## CoCd$_2$MgO$_4$ [Cm], -1.5% strain applied along the [001] axis
PBEsol results
lattice parameter a: 5.870 Å
unit-cell edge length b: 3.393 Å
unit cell dimension c: 10.97 Å
density ρ: 5.652 g/cm3
⟨d$_{NN}$⟩: 2.015 Å
smallest first-neighbour distance of cadmium: 2.143 Å

## titanium disulfide [P6$_3$/mmc], -1% strain applied along the [0001] axis
rVV10 results
lattice parameter a: 3.378 Å
unit cell dimension c: 11.84 Å
density ρ: 3.179 g/cm3
⟨d$_{NN}$⟩: 2.462 Å
smallest first-neighbour distance of titanium: 2.462 Å
longest Ti bond length in the first coordination shell: 2.462 Å
experiment: unstrained TiS2 (C6, P-3m1): density 3.27 g/cm³

## Eu5Ta4O15 [P-3m1]
PBE+U results
lattice parameter a: 5.709 Å
unit cell dimension c: 11.66 Å

## Cd$_6$S$_3$Se$_2$Te [P31m]
PBE results
lattice parameter a: 7.512 Å
unit cell dimension c: 7.093 Å
density ρ: 5.059 g/cm3
⟨d$_{NN}$⟩: 2.616 Å
smallest first-neighbour distance of cadmium: 2.571 Å
longest Cd bond length in the first coordination shell: 2.847 Å

## Pb$_3$SeTe$_2$ [P-3m1]
PBE results
lattice parameter a: 4.560 Å
unit cell dimension c: 11.17 Å
density ρ: 7.892 g/cm3
⟨d$_{NN}$⟩: 3.202 Å

## Ni$_2$FeMn [Pmmm], -2.4% strain applied along the [001] axis
PBE results
lattice parameter a: 2.616 Å
unit-cell edge length b: 3.486 Å
unit cell dimension c: 5.141 Å
density ρ: 8.079 g/cm3
⟨d$_{NN}$⟩: 2.525 Å
smallest first-neighbour distance of nickel: 2.520 Å

## Ni$_6$Y$_3$Si$_2$ [Im-3m], +2.4% strain applied along the [111] axis
PBE results
lattice parameter a: 8.827 Å
density ρ: 6.523 g/cm3
⟨d$_{NN}$⟩: 2.518 Å
smallest first-neighbour distance of silicon: 2.394 Å
longest Si bond length in the first coordination shell: 2.444 Å

## ZnNiLa$_2$S$_6$ [R-3], at 1 GPa
PBE results
lattice parameter a: 6.896 Å
unit cell dimension c: 14.39 Å
density ρ: 4.995 g/cm3
⟨d$_{NN}$⟩: 2.439 Å
smallest first-neighbour distance of lanthanum: 2.866 Å
longest La bond length in the first coordination shell: 3.627 Å

## GeSiN$_2$O [Cc]
r2SCAN results
lattice parameter a: 9.125 Å
unit-cell edge length b: 5.635 Å
unit cell dimension c: 4.985 Å
density ρ: 3.751 g/cm3
⟨d$_{NN}$⟩: 1.692 Å
conventional unit cell angle β: 90.76 °

## lanarkite-type dilead molybdate, +2% strain applied along the [100] axis
PBEsol results
lattice parameter a: 14.41 Å
unit-cell edge length b: 5.735 Å
unit cell dimension c: 7.309 Å
density ρ: 7.093 g/cm3
⟨d$_{NN}$⟩: 1.970 Å
smallest first-neighbour distance of oxygen: 1.765 Å
experiment: Pb2MoO5 (C2/m): a = 14.217, b = 5.787, c = 7.329 Å (powder X-ray diffraction, on the paper's own axes); unstrained Pb2MoO5 (C2/m): density 7.1 g/cm³ (single crystal)

## Tl2ZnZrS4 [C2/m], +3% biaxial strain in the (001) plane
PBE results
lattice parameter a: 15.48 Å
unit-cell edge length b: 3.825 Å
unit cell dimension c: 6.645 Å
density ρ: 5.885 g/cm3
⟨d$_{NN}$⟩: 2.672 Å
smallest first-neighbour distance of thallium: 2.994 Å

## Mn$_{10}$ErSr [Pmmm]
PBE results
lattice parameter a: 3.883 Å
unit-cell edge length b: 5.199 Å
unit cell dimension c: 9.269 Å